Calculated properties

Pb5Se4Te (R3m), on the lattice of Hg5Se4Te by r2SCANh+SOC → calculated E_g 0.17 eV
Y2ZrAs3 (I4/mmm) by GGA-PBEsol → compression modulus 97 GPa
ScVO4 (Cmcm, No. 63) by GGA-PBEsol (remark: without LO-TO splitting) → highest phonon wavenumber at q = 0 (without LO–TO splitting) 936 1/cm [experimental value: ScVO4 (I41/a): highest zone-centre phonon = 826.1 cm⁻¹ (powder, Raman)]
MgLa2TiO6 (C2/m), +2.4% uniaxial strain along [001] by r2SCAN+D3(BJ) → static dielectric constant ε_0 35.1 [experimental value: unstrained MgLa2TiO6 (P21/c): static permittivity = 27 (ceramic, microwave frequency, sol-gel)]